Calculated properties

| Compound | Space group | Functional | Remark | ΔEf [eV atom⁻¹] | experiment |
|---|---|---|---|---|---|
| HoPt₃ | Pm3̄m, cubic | AM05 | - | -1.03 | - |
| HoVO₄ | I4₁/amd, tetragonal | LDA | - | -3.36 | - |
| α-Cd₃P₂ | P4₂/nmc, tetragonal | LDA | - | -0.02 | formation enthalpy = -27.4 kcal/mol (298 K) |
| argyrodite-type Ag₇AsS₆ | - | RPBE | - | -0.05 | formation enthalpy = -201 kJ/mol (by electromotive force measurements) |
| wolframite-type MgMoO₄ | P2/c, monoclinic | revPBE | - | -2.13 | MgMoO4 (monoclinic, C2/m): formation enthalpy = -1400.4 kJ/mol, or -2.419 eV/atom (298 K) |
| AlB2-type TaB₂ | - | PET-OMATPES (a learned potential that was trained on r²SCAN), at its own relaxed structure and not DFT's | - | -0.68 | formation enthalpy = -209.2 kJ/mol (hexagonal, 298 K) |
| AgBiP₂S₆ | P1̄, triclinic | MS2 | it relaxed far from the starting structure | -0.29 | - |
| KF | Fm-3m | BEEF-vdW | - | -2.87 | formation enthalpy = -134.5 kcal/mol (298 K) |
| CuAl₂O₄ spinel | - | BEEF-vdW | - | -2.26 | formation enthalpy = -1824 kJ/mol (powder, DSC of the reaction with CO) |
| CaC2 | I4/mmm | PET-MAD (a learned potential that was trained on r²SCAN), at its own relaxed structure and not DFT's | - | -0.13 | formation enthalpy = -59.8 kJ/mol (C11, 298 K) |
| MoSi2-type Hf₂Cu | - | r²SCAN+D3 | - | -0.15 | - |
| Tl-2212 (Tl₂Ba₂CaCu₂O₈) | - | HSE06, corrected for spin-orbit coupling | - | -1.52 | - |